Calculated properties

When monoclinic GaAl$_{2}$Se$_{3}$ (C2/c, No. 15) is calculated with r²SCAN+D4, the bulk modulus B$_{0}$ is 29 GPa.

When orthorhombic BaNd$_{2}$S$_{4}$ (Pnma, No. 62) is calculated with r²SCAN+rVV10, the bulk modulus B$_{0}$ is 46 GPa.

When tetragonal (CH$_{4}$)(S$_{8}$) (P4/n, No. 85) is calculated with r²SCAN+rVV10, the bulk modulus B$_{0}$ is 10 GPa.

When orthorhombic BaLaYSnOS (Cmcm, No. 63) is calculated with r²SCAN+rVV10, the bulk modulus B$_{0}$ is 66 GPa.

We ran r²SCAN+rVV10 on AgAuTe4 (P2/c) and found that its bulk modulus B$_{0}$ is 37 GPa. As measured, it has a bulk modulus of 41.1 GPa (low-pressure monoclinic P2/c, single crystal, 300 K, high-pressure XRD).

We ran r²SCAN on tetragonal Mn$_{4}$Al$_{5}$Pb (P4/nmm, No. 129) and found that its bulk modulus B$_{0}$ is 61 GPa.

When rhombohedral Fe$_{3}$Co$_{14}$Ni$_{6}$B$_{6}$ (R$\bar{3}$m, No. 166) is calculated with r²SCAN, the bulk modulus B$_{0}$ is 237 GPa.

We ran GGA-PBEsol on tetragonal W$_{5}$As$_{4}$ (I4/m, No. 87) and found that its bulk modulus B$_{0}$ is 186 GPa.

When LaNi2As2 (I4/mmm) is calculated with r²SCAN, the bulk modulus B$_{0}$ is 93 GPa.

When monoclinic CsHf$_{2}$Te$_{3}$Se (P2$_{1}$/m, No. 11) is calculated with DFT-LDA, the bulk modulus B$_{0}$ is 30 GPa.

We ran r²SCAN on hexagonal Ni$_{7}$CuGe$_{2}$Si$_{2}$ (P$\bar{6}$2m, No. 189) and found that its bulk modulus B$_{0}$ is 161 GPa.

We ran r²SCAN+rVV10 on tetragonal Cu$_{2}$InTe$_{2}$ (I4/mmm, No. 139) and found that its bulk modulus B$_{0}$ is 38 GPa.

We ran r²SCAN on Ta2CN (I41/amd) and found that its bulk modulus B$_{0}$ is 328 GPa.

When tetragonal CuAu (I4$_{1}$/amd, No. 141) is calculated with r²SCAN, the bulk modulus B$_{0}$ is 158 GPa. Experiment gives CuAu (alloy, Fm-3m) a bulk modulus of 163 GPa ((C11+2C12)/3 from measured elastic constants).

We ran r²SCAN on CrCuS6Ti2 (#8) and found that its bulk modulus B$_{0}$ is 54 GPa.

When rhombohedral NaPrTe$_{2}$ (R$\bar{3}$m, No. 166) is calculated with r²SCAN+rVV10, the bulk modulus B$_{0}$ is 32 GPa.

We ran r²SCAN on trigonal CsNb$_{9}$C$_{6}$Se$_{6}$ (P$\bar{3}$1m, No. 162) and found that its bulk modulus B$_{0}$ is 71 GPa.

We ran r²SCAN on orthorhombic HfWSi (Pnma, No. 62) and found that its bulk modulus B$_{0}$ is 210 GPa.

When monoclinic Ag$_{2}$Ge$_{2}$O$_{7}$ (C2/c, No. 15) is calculated with r²SCAN, the bulk modulus B$_{0}$ is 52 GPa.

We ran r²SCAN+rVV10 on tetragonal CaSnAs (P4/nmm, No. 129) and found that its bulk modulus B$_{0}$ is 49 GPa.

When orthorhombic YRhO$_{3}$ (Cmcm, No. 63) is calculated with r²SCAN, the bulk modulus B$_{0}$ is 216 GPa.

When hexagonal Ba$_{3}$FeN$_{3}$ (P6$_{3}$/m, No. 176) is calculated with r²SCAN, the bulk modulus B$_{0}$ is 38 GPa.

When trigonal LaPrF$_{6}$ (P321, No. 150) is calculated with r²SCAN, the bulk modulus B$_{0}$ is 116 GPa.

When rhombohedral Ti$_{3}$Al$_{2}$C$_{2}$ (R$\bar{3}$m, No. 166) (spin polarisation off) is calculated with r²SCAN, the bulk modulus B$_{0}$ is 152 GPa.